Computed values

compound; space group; method; result; lab value
Cu2MgSiS4; Pmn21; r²SCANh; "lattice parameter a 7.545 Å; lattice constant b 6.414 Å; lattice parameter c 6.171 Å"; a = 7.563, b = 6.448, c = 6.179 Å (293 K, diffraction, on the paper's own axes)
Ti2SnC MAX phase; P63/mmc; r²SCAN0; "lattice parameter a 3.133 Å; lattice parameter c 13.730 Å"; a = 3.164, c = 13.69 Å (211 MAX phase, hexagonal, powder, 300 K, synchrotron XRD)